Q: What does PBE give for HfZr2N3 (space group C2/m) (C2/m order)?
A: The DOS near E_F (about ±0.4 eV) is 0.314 states/eV per atom.

Task: estimate the PBEsol result for InAl2 (space group I4/mmm, No. 139) (under 4 GPa) (remark: doubtful).
Answer: ⟨v_F⟩ 11.69 10⁵ m/s

Task: estimate the LDA result for ordered Sn0.5Ge0.5Se (space group Pmn21, No. 31).
Answer: cell volume per atom 23.4 Å³ per atom

Q: What does PBEsol give for zinc-blende AlAs (space group F-43m) (-4.5% biaxial strain in the (110) plane)?
A: The cell volume per atom is 21.6 Å³ per atom.
Experimentally, unstrained AlAs (F-43m) has a volume of 22.67 Å³/atom (diffraction).